Computed values

At the LAK level, NiGe (P4/nmm) shows an atomic volume of 13.5 Å^3/atom. In experiments on NiGe (Pnma), the volume is 13.40 Å³/atom (diffraction). According to HISS, CoN (F-43m) (at 6 GPa) has an atomic volume of 8.9 Å^3/atom. At the r²SCAN level, HfTiSi (P4/nmm) shows an atomic volume of 17.1 Å^3/atom. According to PET-OMat-S (machine-learned potential), GaAl2N3 (Imm2) has an atomic volume of 11.0 Å^3/atom. At the r²SCAN level, cubic Cs2NaAlF6 shows an atomic volume of 15.9 Å^3/atom. Experimentally, Cs2NaAlF6 (R-3m) has a volume of 16.46 Å³/atom (diffraction). According to LDA, KBr3 (R-3m) has an atomic volume of 42.4 Å^3/atom. According to PBEsol, SrCuGe2 (R-3m) has an atomic volume of 20.6 Å^3/atom. According to PET-OMat-S (machine-learned potential), LaLuCo2Si2 (Imma) (uniaxial strain ∥ [100]: +2.4%) (remark: doubtful: it relaxed to a cell whose proportions differ from the given one's by over 8%) has an atomic volume of 18.3 Å^3/atom. According to HSE06, CaMg5Ge2O2 (Imm2) has an atomic volume of 15.9 Å^3/atom. At the r²SCAN level, HfZr3Ga4 (Cm) shows an atomic volume of 19.0 Å^3/atom. According to LDA, Zr2SnS2Se4 (P3m1) has an atomic volume of 23.1 Å^3/atom. At the r²SCAN level, MgCdZnS3 (R3m) (uniaxial strain ∥ [11-20]: -1%) shows an atomic volume of 22.4 Å^3/atom. According to PBEsol, rock salt CaO has an atomic volume of 13.6 Å^3/atom. Measurements on it find a volume of 13.94 Å³/atom (298 K, diffraction). At the r²SCAN level, CaLaPdZn2 (Imm2) ((100) in-plane biaxial strain of -1.2%) shows an atomic volume of 22.1 Å^3/atom. At the PBEsol level, CdO (P63/mmc) shows an atomic volume of 15.3 Å^3/atom. Experimentally, CdO (Fm-3m) has a volume of 12.94 Å³/atom (diffraction). According to HSE06, CaCuO2 (P4/mmm) (uniaxial strain ∥ [110]: +0.75%) has an atomic volume of 11.8 Å^3/atom. At the PBEsol level, Ag3BiS4 (I-42m) shows an atomic volume of 24.0 Å^3/atom. At the r²SCAN+rVV10 level, HfTiMoNi (F-43m) shows an atomic volume of 15.5 Å^3/atom. According to r²SCAN, Sr2Ru4Si2AsP (Amm2) (uniaxial strain ∥ [010]: -1%) has an atomic volume of 18.3 Å^3/atom. At the PET-OMAD-S (machine-learned potential) level, Hg2Zn3SSe4 (R3m) ((11-20) in-plane biaxial strain of +2.4%) shows an atomic volume of 24.8 Å^3/atom. At the r²SCAN level, Rb2NaAgTiS4 (C222) shows an atomic volume of 28.6 Å^3/atom. At the HSE06 level, Na2Pt (Fm-3m) shows an atomic volume of 26.2 Å^3/atom. According to HISS, Cd2AsCl (I-42d) has an atomic volume of 29.3 Å^3/atom. According to PBEsol, HfS2 (Pnma) has an atomic volume of 17.2 Å^3/atom.